At the HSE06 level, Y2Se2Te [P-3m1, No. 164] shows a cell volume per atom of 28.8 Å³ per atom.
According to AM05, BiTeF [P63mc, No. 186] (ε_biax = +2% in the (0001) plane) has a cell volume per atom of 28.0 Å³ per atom.
According to HSE06, La6As2SbBi3 [C2/m, No. 12] has a cell volume per atom of 33.8 Å³ per atom.
According to GGA-PBEsol, fluorite-type LaH2 [Fm-3m] has a cell volume per atom of 14.6 Å³ per atom. Measurements on it find a volume of 15.09 Å³/atom (diffraction).
According to PET-OMAD-S (machine-learned potential), 2H delafossite CuGaO2 has a cell volume per atom of 10.9 Å³ per atom. Experimentally, CuGaO2 (R-3m) has a volume of 11.32 Å³/atom (diffraction).
According to GGA-PBEsol, LiScC [F-43m, No. 216] (-2% [111] uniaxial strain) has a cell volume per atom of 12.1 Å³ per atom.
According to HSE06, TiPtAu2 [P4/mmm] has a cell volume per atom of 16.7 Å³ per atom.
According to GGA-PBEsol, CoSnGe [F-43m, No. 216] has a cell volume per atom of 16.9 Å³ per atom.